DFT results

Formula; Symmetry; measured; Theory; Result
ZnIn2GeN4; #7; -; r2SCAN; atomic volume 13.3 Å^3/atom
(10-10)-oriented Sc2ZnN surface; #194; -; r2SCAN; work function 2.68 eV
(01-18)-oriented Ti2Nb2C3N surface; #166; -; the study of adsorption in HSE06 (starting from r2SCAN's structures); HSE06-calculated chlorine adsorption energy ΔE_Cl -1.116 eV
Ga4SnSb2Te; I-4; -; the study of doping limits (r2SCAN+rVV10, against HSE06's band edges); "p-type Fermi level limit above Ev 0.08 eV; n-type dopability limit below the conduction-band minimum (CBM) 0.48 eV"
UGe2; #65; -; r2SCAN; "crystallographic density Dx 9.99 g/cm^3; formation energy with respect to competing phases -35 meV atom⁻¹; cohesion energy 4.81 eV/atom; total DOS at the Fermi energy 0.54 per eV per atom"
Sc2MgC; #166; -; r2SCAN; atomic volume 19.3 Å^3/atom
(13-3)-oriented Ga5As3Te3 surface; #8; -; r2SCAN+rVV10; surface energy γ 0.71 J/m2
Hg3In2S6; R3; -; r2SCAN; magnetization M 0.00 μB/atom
Pd3Bi2S2; #12; -; r2SCAN; atomic volume 21.3 Å^3/atom
K5AgO2Se; #123; -; r2SCAN+rVV10; magnetization M 0.00 μB/atom
galaxite (MnAl2O4); -; -; HSE06; calculated minimum vertical gap between the valence and conduction bands 4.59 eV
LaNdTe3; #62; -; r2SCAN+rVV10; atomic volume 33.3 Å^3/atom
Mg2CdZnS4; I-42m; -; r2SCAN; "vertical energy gap from the conduction band edge to the next band up 1.12 eV; smallest separation ΔE_min to the next band for near-edge hole states 0.00 eV; effective hole mass mh* along the direction of smallest mass 1.11 m0; hole effective mass in the heaviest direction 1.27 m0; magnitude of the exchange splitting of the valence band edge 0.00 eV; splitting between the top two valence bands at the VBM 0.00 eV"
Sc2OsRh; #225; -; PBEsol; "crystallographic density Dx 9.90 g/cm^3; formation energy with respect to competing phases 23 meV atom⁻¹; total DOS at the Fermi energy 0.48 per eV per atom"
CaMnSi; P4/nmm; ordered moment 3.27 μB (powder, for Mn, neutron diffraction); r2SCAN; "maximum atomic magnetic moment μ_max 3.75 μ_B; magnetic polarization J 0.00 T; magnitude of the spin polarisation P at the Fermi energy 0.00 %; energy by which FM order is favored over the best competing order -300 meV per magnetic atom"
(11-20)-oriented Tc3Fe2Si3 surface; #193; -; r2SCAN; surface energy γ 2.59 J/m2